Computed values

When Cl6Rb2ScTl (space group Fm-3m, #225) (spin polarization neglected) is calculated with r2SCAN+rVV10, the volume per atom is 32.3 A^3/atom. We ran r2SCAN+rVV10 on HgSnMo2S4 (space group R-3m) and found that its volume per atom is 20.2 A^3/atom. We ran DFT (r2SCAN) on NbO6Ra2Sc (space group Fm-3m, #225) and found that its volume per atom is 14.5 A^3/atom. Experiment gives CuH2SO5 (P-1) a volume of 9.69 Å³/atom (100 K, diffraction). We ran r2SCAN+rVV10 on CuSO4·H2O (space group C2/c, #15) and found that its volume per atom is 9.5 A^3/atom.